DFT results

As measured, FeP (MnP-type orthorhombic, helimagnetic, Pnma) has an ordered moment of 0.46 μB (for Fe, neutron diffraction). Within TASK, iron monophosphide (#109) is found to have a DOS within ~0.2 eV of EF of 0.393 states/eV per atom, a mean magnitude of the group velocity on the Fermi surface of 4.277 10⁵ m/s, a spin polarization P close to the Fermi level of -20.87 % and a largest local magnetic moment (spin contribution) of 1.677 Bohr magnetons. Within DFT-HSE06, HfGeSe4 (#88) (uniaxially strained by -1.2% along [100]) is found to have a calculated energy gap of 0.00 eV. Nb2O2IBr3 (#1) (uniaxially strained by +3% along [010]) was studied in CHGNet 0.3.0+D3(BJ) (machine-learned potential) (remark: doubtful: it relaxed to a cell whose proportions differ from the given one's by over 8%), where its mean atomic volume equals 23.5 Å³/atom. Cd2Hg5Te7 (#160) was studied in Stillinger-Weber (force field), where its bulk modulus K equals 42 GPa. Within DFT-PBEsol, RhPdCuAl (#216) ((111)-plane biaxial strain: +2%) is found to have a DOS within ~0.2 eV of EF of 0.282 states/eV per atom, a mean magnitude of the group velocity on the Fermi surface of 6.203 10⁵ m/s, a strain energy per atom of 12.12 meV/atom and a mean in-plane stress (negative in compression) of 7.178 GPa. Ba2SrPbTeS3 (Pm) was studied in DFT-r2SCAN, where its formation energy from the elements equals -1.90 eV/atom. SnSiO4 (#82) (under 2.5 GPa pressure) was studied in DFT-HSE06, where its mean atomic volume equals 16.6 Å³/atom. In5As2Sb3 (#44) ((001)-plane biaxial strain: -1.5%) was studied in r2SCAN+D4, where its mean atomic volume equals 31.6 Å³/atom.